1. cubic K₃SbO₃ (P2₁3, cubic): r2SCAN + SOC band gap Eg including spin-orbit coupling (r2SCAN) 3.70 eV
2. triclinic BaAg₂SnTe₃Se (P1, triclinic): r2SCAN + SOC band gap Eg including spin-orbit coupling (r2SCAN) 0.28 eV
3. K2TiS3 (C2/c): r2SCAN + SOC band gap Eg including spin-orbit coupling (r2SCAN) 1.44 eV
4. orthorhombic Sr₂ZnSbAs (Cmc2₁, orthorhombic): r2SCAN + SOC band gap Eg including spin-orbit coupling (r2SCAN) 0.45 eV
5. monoclinic K₂BaCaCl₆ (P2₁/c, monoclinic): r2SCAN + SOC band gap Eg including spin-orbit coupling (r2SCAN) 6.13 eV
6. tetragonal BaCaF₄ (P4/mmm, tetragonal): r2SCAN + SOC band gap Eg including spin-orbit coupling (r2SCAN) 6.77 eV
7. monoclinic C₈H₁₂Br₂O₄ (P2₁/c, monoclinic): r2SCAN + SOC band gap Eg including spin-orbit coupling (r2SCAN) 4.47 eV
8. Rb2O2 (Immm): r2SCAN + SOC band gap Eg including spin-orbit coupling (r2SCAN) 2.26 eV
9. Bi2ZnZrO6 (R3): r2SCAN + SOC band gap Eg including spin-orbit coupling (r2SCAN) 3.03 eV
10. monoclinic strontium stannate (SrSnO₃) (P2₁/c, monoclinic): r2SCAN + SOC band gap Eg including spin-orbit coupling (r2SCAN) 3.21 eV [experiment: SrSnO3 (Pnma): band gap = 4.1 eV]
11. orthorhombic CdBeTe₂ (Pna2₁, orthorhombic): r2SCAN + SOC band gap Eg including spin-orbit coupling (r2SCAN) 2.05 eV
12. Na4SrCl6 (Cmcm): r2SCAN + SOC band gap Eg including spin-orbit coupling (r2SCAN) 5.88 eV
13. C14H6CrO6S (P-1): r2SCAN + SOC band gap Eg including spin-orbit coupling (r2SCAN) 1.60 eV
14. monoclinic C₈H₅F₃O₂ (P2₁/c, monoclinic): r2SCAN + SOC band gap Eg including spin-orbit coupling (r2SCAN) 3.71 eV
15. CsYZnTe3 (Cmcm): r2SCAN + SOC band gap Eg including spin-orbit coupling (r2SCAN) 1.55 eV
16. monoclinic RbTl₂ClF₂ (P2₁/m, monoclinic): r2SCAN + SOC band gap Eg including spin-orbit coupling (r2SCAN) 3.26 eV
17. monoclinic dilithium biphenyldicarboxylate (C₁₄H₈Li₂O₄) (P2₁/c, monoclinic): r2SCAN + SOC band gap Eg including spin-orbit coupling (r2SCAN) 2.94 eV
18. trigonal FrTl₃Cl₈ (P3̄m1, trigonal): r2SCAN + SOC band gap Eg including spin-orbit coupling (r2SCAN) 2.35 eV
19. monoclinic Bi₃AlMo₂O₁₂ (C2/c, monoclinic): r2SCAN + SOC band gap Eg including spin-orbit coupling (r2SCAN) 2.89 eV
20. rhombohedral CoBO₃ (R3̄c, rhombohedral): r2SCAN + SOC band gap Eg including spin-orbit coupling (r2SCAN) 1.21 eV
21. monoclinic Na₂In₂GeS₆ (Cc, monoclinic): r2SCAN + SOC band gap Eg including spin-orbit coupling (r2SCAN) 2.74 eV [experiment: band gap = 3.17 eV (powder, 298 K, UV-vis diffuse reflectance)]
22. monoclinic zinc tellurite (ZnTeO₃) (P2₁/c, monoclinic): r2SCAN + SOC band gap Eg including spin-orbit coupling (r2SCAN) 2.90 eV
23. cubic Fr₂AgAsI₆ (Fm3̄m, cubic): r2SCAN + SOC band gap Eg including spin-orbit coupling (r2SCAN) 0.38 eV
24. monoclinic AgAlSeS (Cc, monoclinic): r2SCAN + SOC band gap Eg including spin-orbit coupling (r2SCAN) 2.10 eV
25. rhombohedral sodium orthotellurate (Na₆TeO₆) (R3̄, rhombohedral): r2SCAN + SOC band gap Eg including spin-orbit coupling (r2SCAN) 2.61 eV
26. triclinic Pb₃Si₂B₆O₁₆ (P1̄, triclinic): r2SCAN + SOC band gap Eg including spin-orbit coupling (r2SCAN) 3.95 eV
27. monoclinic Y₂NBr₃ (C2/m, monoclinic): r2SCAN + SOC band gap Eg including spin-orbit coupling (r2SCAN) 2.14 eV
28. orthorhombic SrCaCdP₂ (Cmc2₁, orthorhombic): r2SCAN + SOC band gap Eg including spin-orbit coupling (r2SCAN) 1.40 eV
29. monoclinic C₆H₈Cl₂N₄ (C2/c, monoclinic): r2SCAN + SOC band gap Eg including spin-orbit coupling (r2SCAN) 3.82 eV
30. RbKNa2O2 (P-3m1): r2SCAN + SOC band gap Eg including spin-orbit coupling (r2SCAN) 2.48 eV
31. monoclinic Ba₂TiSe₅ (P2₁/c, monoclinic): r2SCAN + SOC band gap Eg including spin-orbit coupling (r2SCAN) 1.70 eV
32. La(SH)2Br (P21/m): r2SCAN + SOC band gap Eg including spin-orbit coupling (r2SCAN) 2.96 eV